{"formula": "orthorhombic PtSi", "sg": "Pnma", "xc": "optB86b-vdW", "remark": "doubtful: it includes the strain energy of another functional's geometry", "ΔEf [eV/atom]": -0.64, "experiment": "formation enthalpy = -120 kJ/mol, or -0.62 eV/atom (298.15 K)"}
{"formula": "Ge2PbSi", "sg": "Cm", "xc": "LDA", "remark": "doubtful: it includes the strain energy of another functional's geometry", "ΔEf [eV/atom]": 0.20}
{"formula": "S4SnZr", "sg": "P2/m", "xc": "PBE+D3(BJ)", "ΔEf [eV/atom]": -1.05}
{"formula": "Ge5N8Sn", "sg": "Pm", "xc": "GGA-PBEsol", "ΔEf [eV/atom]": -0.05}